First-principles data

SiBr$_{4}$ [C2/c, No. 15]
functional: r²SCAN+D3(BJ)
calculated bandgap: 4.66 eV

HfZrSi2C4 [P3m1], +1.5% biaxial strain in the (0001) plane
functional: ωB97X
calculated bandgap: 6.08 eV

WS2 [P-6m2], at 0.5 GPa
functional: r²SCAN+D3(BJ)
calculated bandgap: 1.17 eV
experimental value: WS2 (P-6m2): band gap 2.38 eV (film, 1 layer, 300 K, scanning tunnelling spectroscopy)

NaLiHgTe$_{2}$ [I$\bar{4}$m2, No. 119]
functional: r2SCAN
calculated bandgap: 0.72 eV